{"formula": "Mg3Be on amorphous HfSiO4", "xc": "r²SCAN", "remark": "a learned potential made the glass", "vacuum WF of the gate electrode with the dielectric removed [eV]": 3.46}
{"formula": "In(110) on AlN(101̄0), lattice match 2", "xc": "r2SCAN+rVV10", "remark": "this method failed a lab check: work of separation", "W_sep [J/m^2]": 1.27}
{"formula": "rhombohedral Al₂O₃(0001) covered by Li₂O(111)", "xc": "r2SCAN+rVV10 with HSE06 band edges", "valence-band edge of Li₂O above that of Al₂O₃ [eV]": 1.24, "conduction-band edge of Li₂O above that of Al₂O₃ [eV]": -0.292}
{"formula": "TiSi₂/InAs(110) Schottky contact", "xc": "r2SCAN with HSE06 band edges", "remark": "this method failed a lab check: a barrier's change between two contacts on one III–V crystal; this method failed a lab check: a barrier's change between two nitrides or other such compounds on Si or Ge", "Schottky barrier to the conduction band [eV]": -0.401, "Schottky barrier to the valence band [eV]": 0.650}
{"formula": "Be₂IrNb₂", "sg": "Immm", "xc": "PBEsol", "total magnetic moment per atom [μB per atom]": 0.00}
{"formula": "LaOF(101) on InSe(0001) [P6₃/mmc]", "xc": "r2SCAN+rVV10", "W_sep [J/m^2]": 0.378, "shortest film–substrate distance [Å]": 3.38, "potential step due to the interface dipole [eV]": 0.147}
{"formula": "MoSe₂(0001) covered by NaBiO₃(0001)", "xc": "r2SCAN+rVV10 with HSE06 band edges", "valence-band edge of NaBiO₃ above that of MoSe₂ [eV]": -2.25, "conduction-band edge of NaBiO₃ above that of MoSe₂ [eV]": -1.02}
{"formula": "amorphous Al2O3 on GaN", "xc": "dielectric-dependent PBE0", "remark": "a learned potential made the glass", "calculated forbidden gap width of the dielectric [eV]": 7.25}
{"formula": "HfO₂(010) [Pbca] covered by ZnPdF₆(011̄2)", "xc": "r2SCAN+rVV10 with HSE06 band edges", "valence-band edge of ZnPdF₆ above that of HfO₂ [eV]": -1.39, "conduction-band edge of ZnPdF₆ above that of HfO₂ [eV]": -3.50}
{"formula": "Fm-3m ScAs(100) on Fm-3m MnO(100)", "xc": "r2SCAN+rVV10", "shortest film–substrate distance [Å]": 2.04, "potential step due to the interface dipole [eV]": 0.781}
{"formula": "Ag(100) on BaWO₄(001)", "xc": "r2SCAN+rVV10", "remark": "this method failed a lab check: work of separation", "W_sep [J/m^2]": 0.535}
{"formula": "gallium(III) phosphide (GaP)", "case": "(110) surface", "xc": "r²SCAN", "ionization potential [eV]": 5.54, "measured": "ionisation energy 6.01 eV ((110) face)"}
{"formula": "C14 WBe2", "sg": "P63/mmc", "xc": "r²SCAN", "shear elastic modulus [GPa]": 186, "Young's modulus [GPa]": 439}
{"formula": "Pm-3m TmIn3(100) on Pna21 ZnSiN2(010)", "xc": "r2SCAN+rVV10", "remark": "this method failed a lab check: work of separation", "W_sep [J/m^2]": 1.80}
{"formula": "NaH(100) covered by Li₂O(111)", "xc": "r2SCAN+rVV10 with HSE06 band edges", "valence-band edge of Li₂O above that of NaH [eV]": -0.517, "conduction-band edge of Li₂O above that of NaH [eV]": 1.25}
{"formula": "interface of Ga₀.₁₈₇₅In₀.₈₁₂₅As with Ga₀.₅In₀.₅As, (001) orientation, at the in-plane lattice constant of InP", "xc": "HSE06 + spin-orbit coupling", "conduction-band edge of Ga0.5In0.5As above that of Ga0.1875In0.8125As [eV]": 0.143, "valence-band edge of Ga0.1875In0.8125As above that of Ga0.5In0.5As [eV]": 0.0871, "calculated Eg(In₀.₈₁₂₅Ga₀.₁₈₇₅As) [eV]": 0.421, "calculated Eg(In₀.₅Ga₀.₅As) [eV]": 0.652}
{"formula": "GeO₄Pb", "sg": "Pbcn", "xc": "r²SCAN", "shear elastic modulus [GPa]": 84, "Young's modulus [GPa]": 217}
{"formula": "TiTe₂(0001) on Sr₃GaN₃(0001)", "xc": "r2SCAN+rVV10", "remark": "this method failed a lab check: work of separation", "W_sep [J/m^2]": 0.596}
{"formula": "Fe₂LaO₅Ra", "sg": "P4/mmm", "xc": "r²SCAN", "Young's modulus [GPa]": 188}
{"formula": "MoC(101̄0) on InSe(0001) [P6̄m2]", "xc": "r2SCAN+rVV10", "remark": "this method failed a lab check: work of separation", "W_sep [J/m^2]": 0.210}
{"formula": "AlBeCuS₇Si₂", "sg": "P6₁", "xc": "r²SCAN", "volumetric mass density [g/cm3]": 2.46, "cohesive energy of the solid [eV atom⁻¹]": 4.26}
{"formula": "Ni₂₀P₁₃Zr₆", "sg": "P6̄", "xc": "r²SCAN", "total magnetic moment per atom [μB per atom]": 0.00}
{"formula": "CoSi₂(111) on Ca₂Si(100)", "xc": "r2SCAN+rVV10", "remark": "this method failed a lab check: work of separation", "W_sep [J/m^2]": 1.56}
{"formula": "NiGe(101) on CdF₂(111)", "xc": "r2SCAN+rVV10", "remark": "this method failed a lab check: work of separation", "W_sep [J/m^2]": 0.779}
{"formula": "V₃Sn(110) on an orthorhombic BaTiO₃(010) substrate", "xc": "r2SCAN+rVV10 with HSE06 band edges", "remark": "this method failed a lab check: a barrier's change between two metals on one substrate", "Schottky barrier to the conduction band [eV]": 0.125, "Schottky barrier to the valence band [eV]": 3.39}
{"formula": "GeAsSe(001) covered by HfO₂(001) [Pbca]", "xc": "r2SCAN+rVV10 with HSE06 band edges", "valence-band edge of HfO₂ above that of GeAsSe [eV]": -1.91, "conduction-band edge of HfO₂ above that of GeAsSe [eV]": 1.82}
{"formula": "GdVO₄(100) on V₂O₅(001)", "xc": "r2SCAN+rVV10", "W_sep [J/m^2]": 0.460, "shortest film–substrate distance [Å]": 2.54, "potential step due to the interface dipole [eV]": 0.456}
{"formula": "Ba3Cd2Sb2F4", "sg": "I4/mmm", "xc": "derived from HSE06 and from an estimate of the branch point (r2SCAN+rVV10)", "shifted CNL position E_CNL − EV [eV]": -0.48}
{"formula": "Fm-3m NaBr(100) on Pm-3m SrTiO3(100)", "xc": "r2SCAN+rVV10 with HSE06 band edges", "valence-band edge of NaBr above that of SrTiO₃ [eV]": 1.18, "conduction-band edge of NaBr above that of SrTiO₃ [eV]": 3.18}
{"formula": "GaP(100) on CaZnF₄(001)", "xc": "r2SCAN+rVV10", "W_sep [J/m^2]": 0.953, "shortest film–substrate distance [Å]": 2.09, "potential step due to the interface dipole [eV]": 1.17}
{"formula": "Ta₂O₅(110) covered by CaMg₂N₂(101̄1)", "xc": "r2SCAN+rVV10 with HSE06 band edges", "valence-band edge of CaMg₂N₂ above that of Ta₂O₅ [eV]": 2.70, "conduction-band edge of CaMg₂N₂ above that of Ta₂O₅ [eV]": 1.32}
{"formula": "Ga₃Y", "sg": "Pm3̄m", "xc": "r²SCAN", "bulk modulus [GPa]": 73}